CsRbIn2O2 in Cm, neutral In vacancy (site 2 of 2), 36-atom cell, from the pure elements by hybrid DFT (HSE06) (remark: doubtful: it includes the strain energy of another functional's geometry) => formation energy 1.43 eV
intermetallic ScCo2In in P4/mmm, V_{In}⁰ center, relative to the pure elements, supercell of 32 atoms by DFT (PBEsol) => formation energy 3.50 eV
MgO2 in Pa-3, Ti substituting for Mg, 1 in 16 by hybrid DFT (HSE06) => calculated widest gap near the Fermi level 3.661 eV, calculated gap between filled and empty levels 2.632 eV, net spin moment of the cell 2 μB, largest spin moment on one atom 1.277 μB [expt.: MgO2 (Pa-3): optical gap 4.41 eV (nanostructure, UV-Vis absorption)]
CdPb2S2Se in P1, (010) facet, film 8.4 angstroms in thickness by hybrid DFT (HSE06) => ionization potential 5.38 eV
Ta3Nb8 in C2/m by DFT (r2SCAN) => lattice constant a 13.58 Å, lattice constant b 4.671 Å, lattice constant c 7.216 Å, density 10.77 g/cm³, mean distance to the nearest neighbour 2.836 Å, β of the conventional cell 120.0 °
vanadium tin selenide (VSn4Se10) in C2/m, sheet, thickness of 2 layers by rVV10 (remark: doubtful: the cells may differ in a second way, such as a distortion that only some of them made, so their differences needn't come from the stated change) => net magnetic moment 0.03 μB per atom
barium ytterbium bismuth oxide (Ba2YbBiO6) in R-3, V_{O}⁰ center, 30 atoms/cell by DFT (r2SCAN) => mean outward shift of the defect site's first shell of neighbours 0.002 Å, largest shift of a host atom 0.343 Å
vanadium gallium oxide (VGaO3) in Cmcm, (010) facet, film 12.1 angstroms in thickness by DFT (r2SCAN) (remark: not the ground state; doubtful: the cells may be in different spin or electronic states, so their differences needn't come from the stated change) => surface energy 1.08 J/m²
Hf2La2O5Se2 in I4/mmm, (101) facet, film 4.0 angstroms in thickness by HISS+SOC => calculated band gap 3.62 eV
zirconium cobalt germanide (Zr4Co7Ge6) in Im-3m, Ge_{Co}⁰ center (6-fold site), relative to the pure elements, supercell of 34 atoms by hybrid DFT (HSE06) (remark: doubtful: it includes the strain energy of another functional's geometry) => formation energy 3.20 eV
barium zirconium phosphide (BaZrP2) in R-3m, Li_{i}⁰ center, 28 atoms/cell by TM (remark: doubtful: the average over energy may be far from the value at the Fermi level itself, and can even change the other way) => density of states within about 0.4 eV of the Fermi level 0.200 states/eV per atom
hafnium zirconium aluminum carbide (HfZr3Al2C2) in P3m1, C_{i}⁰ center, 32 atoms/cell by DFT (r2SCAN) => density of states within about 0.4 eV of the Fermi level 0.390 states/eV per atom
In7GaSe6S2 in P3m1, Cd substituting for In (site 2 of 7), 1 in 21 by DD-r2SCANH => calculated widest gap near the Fermi level 0.953 eV, largest spin moment on one atom 0.130 μB
Sn2ZrSSe5 in Cm, V_{Sn}⁰ center (next to 6 Se), 27 atoms/cell by SG4 (remark: doubtful: the cell, or its vacuum, may be too small for this result) => calculated gap between filled and empty levels 0.000 eV
MgSc2Pd3 in P4/mmm by MACE-MPA-0 (machine-learned potential) => shear modulus (Hill average) 33.85 GPa, Young's modulus (Hill average) 90.59 GPa, elastic constant C11 122.0 GPa, elastic constant C12 83.09 GPa, elastic constant C13 77.38 GPa, elastic constant C33 120.1 GPa
intermetallic Ni2AgSn in Ama2, (010) facet, film 9.6 angstroms in thickness by DFT (r2SCAN) => work function 4.55 eV
SrInN in P4/nmm by DFT (r2SCAN) => volume 20.9 Å³ per atom
beta-MoMgO4 by hybrid DFT (HSE06) => calculated widest gap near the Fermi level 5.198 eV, calculated gap between filled and empty levels 5.198 eV [expt.: band gap 4.97 eV (single crystal, optical absorption edge)]
rubidium lithium ruthenium fluoride (RbLiRuF6) in P312, (11-20) facet, film 5.3 angstroms in thickness by DFT (PBEsol) (remark: doubtful) => ionization potential 6.61 eV
zircon-type ZrSiO4 by CAM-B3LYP => calculated widest gap near the Fermi level 9.787 eV, calculated gap between filled and empty levels 9.787 eV [expt.: band gap 7.1 eV (estimate from synchrotron-excited luminescence spectra)]
manganese tungsten oxide (MnWO4) in Cmcm, V_{O}⁰ center (3-fold site), relative to the pure elements, supercell of 36 atoms by optPBE-vdW (remark: not the ground state; doubtful: it includes the strain energy of another functional's geometry) => formation energy 5.39 eV
intermetallic Mg4PdZn2 in R-3m by DFT (r2SCAN) => density of states within about 0.2 eV of the Fermi level 0.301 states/eV per atom
intermetallic RhHg2 in P4/mmm, Cd_{Hg} center, substituted fraction x = 1/16 by MACE-MPA-0 (machine-learned potential) => substitution energy -0.31 eV
intermetallic CoCuSn4 in P4/mmm, (101) facet, film 3.6 angstroms in thickness by PBEsol+SOC => net magnetic moment 0.17 μB per atom
calcium manganese iodide (Ca2MnI6), S_{I} center in a sheet, substituted fraction x = 1/24 by HSEsol => ionization potential 7.05 eV
intermetallic Pt2Ag in I4/mmm, Au_{Pt} center, substituted fraction x = 1/18 by r2SCAN+SOC (remark: doubtful: it includes the strain energy of another functional's geometry) => substitution energy 0.01 eV
platinum nickel silicide (PtNi3Si5) in P3m1, V_{Ni}⁰ center (next to 4 Si), 36 atoms/cell by DFT (PBEsol) => density of states within about 0.4 eV of the Fermi level 0.289 states/eV per atom
ordered Hg0.5Zn0.5S in Pmn21, (100) facet, film 9.8 angstroms in thickness by DFT-LDA => electron affinity 4.86 eV
ordered Rb0.5Li0.5Br in Immm by DFT (PBEsol) (remark: doubtful) => hole mass (harmonic mean over directions) 1.095 m_e, transverse speed of sound in a polycrystal 1.237 km/s, elastic Debye temperature 132.5 K
intermetallic CrFe5Ni6 in C2/m by HISS => net magnetic moment 1.80 μB per atom
scheelite-type VYO4 by DFT (PBEsol) => formation energy -3.10 eV per atom
Ge2ZnO2BrCl in P-1 by r2SCAN+rVV10 => energy of mixing from Ge2ZnO2Cl2 and Ge2ZnO2Br2 in the C2/m structure 1.242 meV/atom